Calculated properties

With r2SCAN+rVV10, we obtain for lithium monoboride (P6/mmm) a total magnetic moment per atom of 0.0 Bohr magnetons per atom.
With r2SCAN+rVV10, we obtain for TlCuFe2Se4 (P4_122) a total magnetic moment per atom of 0.0 Bohr magnetons per atom.
Calculations on MgS2O7 (P21) with DFT-r2SCAN yield a ρ_calc of 2.48 g/cm^3, a signed distance to the hull of all other phases (positive above) of -68 meV per atom and an atomization energy per atom of 4.54 eV per atom.
With DFT-PBE, we obtain for Cr7Se8 (C2/m) a largest local moment of 3.17 μB, a spontaneous magnetization of 0.16 T, a spin polarization ratio at the Fermi energy (absolute value) of 21 % and an energy change from FM to the most stable non-FM ordering of -37 meV per magnetic atom.
With DFT-PBE, we obtain for CaTa2O6 (P-31m) (no spin) a formation energy from the elements of -3.0 eV per atom.
Calculations on PrMn7O12 (Im-3) with r2SCAN+U (remark: 4f moments left out) yield a total magnetic moment per atom of 1.4 Bohr magnetons per atom.
Calculations on D019 MoCo3 (P63/mmc) with DFT-r2SCAN yield a compression modulus of 231 GPa.
With DFT-PBE, we obtain for kieserite (MgSO4·H2O) a V/N of 10 A^3/atom. In experiments on it, the volume is 9.89 Å³/atom (diffraction).